Computed values

crystal & symmetry & case & method & remark & calculated energy band gap [eV] & experimental value \\
\hline
BaCaZr$_2$O$_6$ & Amm2 & - & DFT-LDA & - & 3.33 & - \\
Na$_4$Cl$_3$Br & I4/mmm & - & HSE06@PBE & - & 5.91 & - \\
YNbO$_4$ & P$\bar{4}$m2 & under 3 GPa & revPBE & doubtful: the k-points may have missed a band edge, or a crossing of bands & 1.64 & YNbO4 (C2/c) at ambient pressure: band gap = 4.4 eV (transmittance) \\
stannite Cu2ZnGeS4 & I-42m, tetragonal & - & HSEsol & - & 1.58 & band gap = 2.25 eV (stannite, 300 K, direct) \\
MgTaNbO$_6$ & P$\bar{4}$2$_1$m & -3.6% biaxial strain in (001), no Poisson relaxation & PBE0@PBE & - & 5.31 & - \\
PdZnAl$_4$ & I422 & -1.2% biaxial strain parallel to (100) & DFT (PBE) & - & 0.00 & - \\
WSe$_3$ & P6/mmm & - & WC & - & 0.00 & - \\
In2ScAlN4 & Pm & - & GW (G0W0 from PBE) & - & 1.70 & - \\
HfO$_2$ & P4$_2$/mnm & at the lattice parameters of TiO$_2$ & DFT (PBEsol) & - & 4.16 & unstrained HfO2 (amorphous): band gap = 5.7 eV (electron energy loss spectroscopy) \\
lonsdaleite (C) & - & - & DFT (PBEsol) & - & 3.04 & C (diamond): band gap = 5.47 eV (near room temperature) \\
CoNi$_3$Si$_8$ & Cmmm & -0.8% strain applied along the [010] axis & r2SCAN meta-GGA & - & 0.00 & - \\
Sc$_2$InAl$_3$Cd$_3$O$_{12}$ & Cm & - & HSEsol & - & 3.27 & - \\
rhombohedral SbI3 & R-3 & - & DFT (PBE) & - & 2.00 & band gap = 2.3 eV \\
Pt$_6$PbSi$_2$ & P$\bar{6}$ & - & DFT (PBEsol) & - & 0.00 & - \\
tetragonal perovskite PbTiO$_3$ & - & at the lattice parameters of BaTiO$_3$ & HSE06 hybrid DFT & - & 3.11 & - \\
CuAu-ordered Ga$_2$PAs & - & at the lattice parameters of Al$_2$PAs & HSE03 & - & 1.74 & unstrained Ga2PAs (alloy, F-43m): band gap = 2.0 eV (300 K) \\